Within DFT (PBE), Ta12GaGe3 [#202] (remark: doubtful) is found to have an electronic density of states near the Fermi level (within about 0.4 eV) of 0.990 states/eV per atom.
The (010) surface of TaW [Cmmm] (9.3 Å film) was studied in DFT (PBEsol), where its electronic density of states near the Fermi level (within about 0.2 eV) equals 0.806 states/eV per atom.
Within DFT (PBEsol), AlInGa6P4As4 [#1] is found to have a formation energy of -0.35 eV atom⁻¹.
InGaSbAs [R3m] was studied in DFT (r2SCAN), where its lattice parameter along the a axis equals 4.327 angstrom and its lattice parameter c equals 21.42 angstrom.
A (110) slab of Heusler ScAu2In (4.7 Å thick film) was studied in DFT (PBEsol), where its electronic density of states near the Fermi level (within about 0.2 eV) equals 0.670 states/eV per atom.
Within revPBE, La3In4Ge [I4/mcm] is found to have an electronic density of states near the Fermi level (within about 0.4 eV) of 0.632 states/eV per atom.
A neutral Sn-site vacancy (VSn) in SnGe7 [#38] (Sn-rich limit, 32-atom supercell) was studied in DFT (PBE), where its E_form equals 1.95 eV.
A (11-20) slab of HfZrTi2N4 [#166] (7.8 Å thick film) was studied in DFT (PBE), where its work function φ equals 3.08 eV.
Within DFT (r2SCAN), tin carbide [#160] is found to have an electronic density of states near the Fermi level (within about 0.4 eV) of 0.061 states/eV per atom.
A Pb dopant on an In site (PbIn) in YSc2In2N5 [#166] (1-in-6 replacement) was studied in DFT (PBE), where its lattice parameter along the a axis equals 3.347 angstrom, its lattice parameter c equals 40.20 angstrom, its avg. dopant–NN distance (6 neighbors) equals 2.471 angstrom and its relative change in mean atomic volume equals 1.906 %.
A (010) slab of La2PtAu [#38] (5.9 Å thick film) was studied in DFT (PBEsol), where its work function φ equals 3.27 eV.
A (110) slab of rock-salt titanium monocarbide (6.1 Å thick film) was studied in DFT-LDA, where its electronic density of states near the Fermi level (within about 0.2 eV) equals 0.245 states/eV per atom.
Within PET-OMAD-S (machine-learned potential), NaHg2 [P6/mmm] is found to have a volume per atom of 23.3 Å³ per atom. In the lab, it shows a volume of 23.58 Å³/atom (diffraction).
Within AM05, Na2VBiO6 [#146] is found to have a volume per atom of 13.1 Å³ per atom.
Within SevenNet-0+D3(BJ) (machine-learned potential), a freestanding sheet of SnZnSe2 [#160] (1 layer thick) is found to have a cleavage energy Ecl of 0.34 J m-2.
Sn2Ge2TeSe3 [#6] was studied in DFT-LDA, where its volume per atom equals 25.1 Å³ per atom.
Within DFT (PBEsol), a thin (110)-oriented layer of SnSeS (approximately 8 Å thick, {100} in cubic notation) is found to have an EA of 5.14 eV.
Within DFT (PBE), a Cd dopant on a Mn site (CdMn) (site 1 of 2) in trimanganese tetroxide [#141] (1-in-12 replacement) is found to have a net magnetic moment of the simulation cell (spin only) of 17 μ_B and a largest single-site spin moment (m_max) of 4.490 μ_B.
Within DFT (PBEsol), CsRb3 [#225] is found to have a lattice parameter along the a axis of 11.33 angstrom, a volumetric mass density of 1.779 g/cm3, an average distance from each atom to its closest neighbor of 4.905 angstrom and a closest atom–atom distance of 4.905 angstrom.
A Mo dopant on an In site (MoIn) (site 2 of 2) in cubic indium sesquioxide (1-in-16 replacement) was studied in DFT (PBEsol), where its lattice parameter along the a axis equals 10.17 angstrom, its avg. dopant–NN distance (6 neighbors) equals 2.058 angstrom and its relative change in mean atomic volume equals -0.071 %.
Within DFT (r2SCAN), T2-MgAl2C2 is found to have a volume per atom of 11.4 Å³ per atom. Experiment gives it a volume of 11.49 Å³/atom (298 K, diffraction).
Within PBE+D3(BJ), a neutral N-site vacancy (VN) in Sc3NSe3 [#189] (28-site supercell) is found to have a mean outward NN displacement Δr around the defect of 0.216 angstrom and a maximum displacement of a host atom from its unrelaxed position of 0.216 angstrom.
Within AM05, Zn6Se2STe3 [#157] is found to have a volume per atom of 25.4 Å³ per atom.
A (100) slab of lutetium nickel borocarbide [#139] (6.8 Å thick film) was studied in WC (remark: doubtful: it includes the strain energy of another functional's geometry), where its specific surface energy equals 2.55 J m-2.
Be2AlGa3O8 [#6] was studied in DFT (PBE), where its volume per atom equals 11.4 Å³ per atom.
Within r2SCAN0, N substituting for O (site 3 of 3) in Ba3Ti2O7 [Fmm2] (1 in 14) (remark: doubtful) is found to have a calculated widest gap in the density of states around EF of 1.325 eV.
Within DFT (PBEsol), a (001) slab of Ta2NbSi6 [#21] (6.6 Å thick film) (remark: doubtful: it includes the strain energy of another functional's geometry) is found to have a specific surface energy of 2.64 J m-2.
Pb2SnO3 [#11] was studied in rev-vdW-DF2, where its average spacing between adjacent layers equals 4.996 angstrom.
CdAg5In2 [#139] was studied in DFT (PBEsol), where its volume per atom equals 18.2 Å³ per atom.
Within DFT (PBE), the (001) surface of orthorhombic MnP [Pnma] (8.8 Å film) is found to have a net spin moment of 0.90 μB per atom.
TeSe5 [#1] was studied in r2SCAN+D4 (remark: doubtful: it includes the strain energy of another functional's geometry), where its ΔE_mix vs. P3121 Te and P3121 Se equals -0.408 meV per atom.
A (11-20) slab of CdZnO2 [#156] (3.4 Å thick film) was studied in DFT (PBE), where its specific surface energy equals 0.56 J m-2.